First-principles data

With HSE06 hybrid DFT, we obtain for YbS$_{2}$ [Pa-3, No. 205] a theoretical least direct gap of 1.82 eV. With HSE06 hybrid DFT, we obtain for thorium(IV) nitride [I-43d, No. 220] a theoretical least direct gap of 2.80 eV and a theoretical band gap with spin-orbit coupling of 2.40 eV. As measured, Th3N4 (R-3m) has a band gap of 1.7 eV. With HSE06 hybrid DFT, we obtain for SnGa$_{2}$ZnN$_{4}$ [I-4, No. 82] a theoretical least direct gap of 1.98 eV, a theoretical band gap with spin-orbit coupling of 1.98 eV, a density of 6.38 g/cm³ and an energy above competing phases of 30 meV/atom. Calculations on MoSI [F-43m, No. 216] with HSE06 hybrid DFT yield a theoretical least direct gap of 1.89 eV. With vdW-DF3-opt2, we obtain for LuS$_{2}$ [Pnma, No. 62] a theoretical least direct gap of 1.27 eV. With HSE06 hybrid DFT, we obtain for ZrO$_{4}$Se [Pnma, No. 62] a theoretical least direct gap of 5.82 eV. Calculations on trigonal CaTa2NbON5 [P31] with HSE06 hybrid DFT yield a theoretical least direct gap of 3.01 eV and a density of 7.96 g/cm³. Calculations on V$_{2}$GaKO$_{7}$ [P2$_{1}$, No. 4] with r2SCAN+U yield a theoretical least direct gap of 4.00 eV. With r2SCAN meta-GGA, we obtain for rhombohedral Al4CaN4O [R3m] a theoretical least direct gap of 4.73 eV. With HSE06 hybrid DFT, we obtain for AgLuS$_{2}$ [I4$_{1}$md, No. 109] a theoretical least direct gap of 3.30 eV and a theoretical band gap with spin-orbit coupling of 1.90 eV. Calculations on NbCu$_{2}$TlS$_{4}$ [Ama2, No. 40] with HSE06 hybrid DFT yield a theoretical least direct gap of 2.64 eV, a theoretical band gap with spin-orbit coupling of 2.56 eV, a density of 4.55 g/cm³ and an energy above competing phases of 3 meV/atom. With HSE06 hybrid DFT, we obtain for B4As3P [P-4m2] a theoretical least direct gap of 1.75 eV, a theoretical band gap with spin-orbit coupling of 1.56 eV, a density of 4.75 g/cm³ and an energy above competing phases of 30 meV/atom. With HSE06 hybrid DFT, we obtain for Bi2O2(TeO3) [Cmc21] a theoretical least direct gap of 3.76 eV, a density of 7.76 g/cm³ and an energy above competing phases of 54 meV/atom. When Bi2O2(TeO3) (Aem2) is measured, the band gap is 3.21 eV. When Bi2O2(TeO3) (smirnite, Aem2) is measured, the density is 7.78 g/cm³ (specific gravity). With HSE06 hybrid DFT, we obtain for BeB$_{2}$C$_{2}$ [Pbcn, No. 60] a theoretical least direct gap of 2.17 eV. With HSE06 hybrid DFT, we obtain for cubic Cs2F6LiSc [Fm-3m] a theoretical least direct gap of 9.15 eV. With HSE06 hybrid DFT, we obtain for penroseite (nickel diselenide) a theoretical least direct gap of 1.60 eV. With HSE06 hybrid DFT, we obtain for Al$_{6}$Mg$_{5}$O$_{14}$ [Pmma, No. 51] a theoretical least direct gap of 5.97 eV. With HSE06 hybrid DFT, we obtain for zincblende lanthanum nitride a theoretical least direct gap of 3.21 eV, a theoretical band gap with spin-orbit coupling of 2.08 eV, a density of 5.81 g/cm³ and an energy above competing phases of 77 meV/atom. In the lab, LaN (phase not stated) shows a density of 6.85 g/cm³ (theoretical density, cubic). With HSE06 hybrid DFT, we obtain for zinc selenide [P4/nmm, No. 129] a theoretical least direct gap of 2.66 eV. When ZnSe (F-43m) is measured, the band gap is 2.7 eV (p-type). With HSE06 hybrid DFT, we obtain for beryllium arsenide [P4$_{2}$/nmc, No. 137] a theoretical least direct gap of 1.20 eV. With HSE06 hybrid DFT, we obtain for SnSiO$_{4}$ [Cmcm, No. 63] a theoretical least direct gap of 3.93 eV. Calculations on Ta$_{4}$Cu$_{2}$O$_{11}$ [C2/c, No. 15] with r2SCAN+U yield a theoretical least direct gap of 2.34 eV. Calculations on Be$_{2}$GeO$_{4}$ [I-42m, No. 121] with HSE06 hybrid DFT yield a theoretical least direct gap of 6.25 eV. With HSE06 hybrid DFT, we obtain for InS [Pbca] a theoretical least direct gap of 2.53 eV. Measurements on InS (β, orthorhombic) find a smallest direct gap of 2.58 eV.